Calculated properties

Sn3CGe2 (P3m1) | revTPSS | near-Fermi-level density of states (DOS, window half-width ≈ 0.2 eV): 0.119 states/eV per atom
Pt | AM05 | near-Fermi-level density of states (DOS, window half-width ≈ 0.2 eV): 1.771 states/eV per atom | mean Fermi velocity ⟨vF⟩: 4.342 10⁵ m/s | directionally averaged bare plasma frequency: 8.950 eV | ρ × λ (directional average): 3.427 10⁻¹⁶ Ω m² [lab value: plasma energy 5.1 eV]
Hf3Mo2N5 (Immm), lattice fixed to that of Hf3Ti2N5 | DFT (PBE) | near-Fermi-level density of states (DOS, window half-width ≈ 0.2 eV): 0.434 states/eV per atom
antiperovskite Cr3GaN (Pm-3m), +1.5% uniaxial strain along [111] | DFT-LDA | near-Fermi-level density of states (DOS, window half-width ≈ 0.2 eV): 0.957 states/eV per atom | E(ε) − E(0): 1.867 meV per atom | σ (uniaxial, tension positive): 3.790 GPa
CaTl2Si2 (P4mm), under biaxial strain of -0.5% in the (110) plane | r2SCAN+D3(BJ) (remark: doubtful) | near-Fermi-level density of states (DOS, window half-width ≈ 0.2 eV): 0.213 states/eV per atom
tetragonal rutile VO2 | DFT (PBEsol) | near-Fermi-level density of states (DOS, window half-width ≈ 0.2 eV): 0.851 states/eV per atom
HfWMo2N4 (P2/m), under biaxial strain of +1% in the (100) plane | vdW-DF-cx | near-Fermi-level density of states (DOS, window half-width ≈ 0.2 eV): 0.446 states/eV per atom
Co3NiGeSi3 (R3), +1.5% shear strain between [11-20] and [1-100] | DFT (PBE) | near-Fermi-level density of states (DOS, window half-width ≈ 0.2 eV): 0.400 states/eV per atom
Mg5Au (R32) | DFT (PBE) | near-Fermi-level density of states (DOS, window half-width ≈ 0.2 eV): 0.309 states/eV per atom
Hf2ZrWC4 (C2/m) | DFT (PBE) | near-Fermi-level density of states (DOS, window half-width ≈ 0.2 eV): 0.303 states/eV per atom
Ni2NH (P-4m2), lattice fixed to that of Ni2NF | revTPSS | near-Fermi-level density of states (DOS, window half-width ≈ 0.2 eV): 0.437 states/eV per atom | mean Fermi velocity ⟨vF⟩: 2.035 10⁵ m/s
PbMnAs2 (R3m), at 4 GPa | DFT (PBEsol) | near-Fermi-level density of states (DOS, window half-width ≈ 0.2 eV): 0.564 states/eV per atom | mean Fermi velocity ⟨vF⟩: 4.214 10⁵ m/s | DOS spin polarization near EF: -7.12 % | highest spin moment of any atom: 3.194 μB
NiSbTe4 (P2/m), under biaxial strain of -1.6% in the (010) plane | PBE+D3(BJ) | near-Fermi-level density of states (DOS, window half-width ≈ 0.2 eV): 0.597 states/eV per atom | E(ε) − E(0): 4.705 meV per atom | avg. in-plane stress (+ = tension): -1.838 GPa
Pb4C3Ge (P3m1) | DFT-LDA | near-Fermi-level density of states (DOS, window half-width ≈ 0.2 eV): 0.324 states/eV per atom
HfIr3 (Pm-3m) | SCAN | near-Fermi-level density of states (DOS, window half-width ≈ 0.2 eV): 0.590 states/eV per atom | mean Fermi velocity ⟨vF⟩: 5.125 10⁵ m/s
TaWMo2N4 (Pmm2) | DFT (PBEsol) | near-Fermi-level density of states (DOS, window half-width ≈ 0.2 eV): 0.458 states/eV per atom
ZrTi2N3 (Immm), under biaxial strain of +1% in the (001) plane | DFT-LDA | near-Fermi-level density of states (DOS, window half-width ≈ 0.2 eV): 0.430 states/eV per atom
NaScRu2O6 (I-42m) | r2SCAN meta-GGA | near-Fermi-level density of states (DOS, window half-width ≈ 0.2 eV): 0.536 states/eV per atom
Sb2B3N5 (R3m), at 5 GPa | DFT (PBEsol) | near-Fermi-level density of states (DOS, window half-width ≈ 0.2 eV): 0.255 states/eV per atom
HfTaNbC3 (P3m1), ε = -3% along [0001], all other strain components zero | DFT (PBE) | near-Fermi-level density of states (DOS, window half-width ≈ 0.2 eV): 0.262 states/eV per atom | E(ε) − E(0): 19.07 meV per atom | σ (uniaxial, tension positive): -16.95 GPa
TaWSi4 (C2/m), +3% uniaxial deformation along [100] | BLYP | near-Fermi-level density of states (DOS, window half-width ≈ 0.2 eV): 0.256 states/eV per atom
rock-salt GeC (Fm-3m) | LDA+SOC | near-Fermi-level density of states (DOS, window half-width ≈ 0.2 eV): 0.451 states/eV per atom | mean Fermi velocity ⟨vF⟩: 7.079 10⁵ m/s
PtCo3SiS2 (R-3m), at 15 GPa | DFT (PBEsol) | near-Fermi-level density of states (DOS, window half-width ≈ 0.2 eV): 0.900 states/eV per atom | DOS spin polarization near EF: 7.41 % | highest spin moment of any atom: 0.461 μB
AuZnGa (F-43m) | DFT (PBEsol) | near-Fermi-level density of states (DOS, window half-width ≈ 0.2 eV): 0.333 states/eV per atom | mean Fermi velocity ⟨vF⟩: 12.11 10⁵ m/s | Hill shear modulus: 10.48 GPa | Young's modulus (Voigt–Reuss–Hill average): 30.36 GPa | C11: 104.5 GPa | C12: 93.09 GPa
HfC (Fm-3m), lattice fixed to that of TaC | MS2 | near-Fermi-level density of states (DOS, window half-width ≈ 0.2 eV): 0.129 states/eV per atom
NaLiMn2S4 (Pmm2) | DFT (PBE) (remark: not the ground state) | near-Fermi-level density of states (DOS, window half-width ≈ 0.2 eV): 0.439 states/eV per atom | highest spin moment of any atom: 3.753 μB
MgAl2PbO6 (P4/mmm) | DFT (PBE) (remark: doubtful: the average over energy may be far from the value at the Fermi level itself, and can even change the other way) | near-Fermi-level density of states (DOS, window half-width ≈ 0.2 eV): 0.684 states/eV per atom
SrCu4As2 (R-3m), under biaxial strain of -1% in the (0001) plane | r2SCAN meta-GGA | near-Fermi-level density of states (DOS, window half-width ≈ 0.2 eV): 0.219 states/eV per atom | E(ε) − E(0): 2.448 meV per atom | avg. in-plane stress (+ = tension): -2.129 GPa
CoNi3Si4 (Pm), ε = +3% along [010], all other strain components zero | r2SCAN+rVV10 | near-Fermi-level density of states (DOS, window half-width ≈ 0.2 eV): 0.284 states/eV per atom
cubic double perovskite Ba2CaOsO6, (111) in-plane biaxial strain of +1%, no out-of-plane cell relaxation | DFT (PBEsol) (remark: not the ground state) | near-Fermi-level density of states (DOS, window half-width ≈ 0.2 eV): 0.517 states/eV per atom | DOS spin polarization near EF: 66.32 % | highest spin moment of any atom: 1.118 μB | E(ε) − E(0): 2.053 meV per atom | avg. in-plane stress (+ = tension): 2.637 GPa
hcp Sc (P63/mmc) | DFT (PBEsol) | near-Fermi-level density of states (DOS, window half-width ≈ 0.2 eV): 1.916 states/eV per atom | mean Fermi velocity ⟨vF⟩: 2.446 10⁵ m/s | Hill shear modulus: 34.44 GPa | Young's modulus (Voigt–Reuss–Hill average): 86.10 GPa | C11: 107.1 GPa | C12: 38.97 GPa [lab value: shear modulus 29.4 GPa (α, hcp, 300 K), Young's modulus 75.2 GPa (298 K), C11 99.3 GPa (single crystal), C12 44.8 GPa (single crystal, 300 K)]
NbTi2VSi4 (Pmm2) | DFT-LDA (remark: doubtful: the k-mesh, or the interpolation on it, may be too coarse) | near-Fermi-level density of states (DOS, window half-width ≈ 0.2 eV): 0.616 states/eV per atom